We ran hybrid DFT (HSE06) on Mo2PdTe3Se3 (space group R3) and found that its magnetic moment is 0.44 μB/atom.

When FeMnNi (space group I4mm) (cell parameters taken from FePdNi) is calculated with DFT (r2SCAN), the magnetic moment is 2.44 μB/atom.

When ZrIrPtNi (space group Pmmm) is calculated with DFT (r2SCAN), the magnetic moment is 0.16 μB/atom.

We ran WC on MnFeNiGa (space group F-43m) and found that its magnetic moment is 1.00 μB/atom. Experimentally, MnFeNiGa (F-43m) has a saturation moment per atom of 0.8625 μB (5 K, SQUID magnetometry).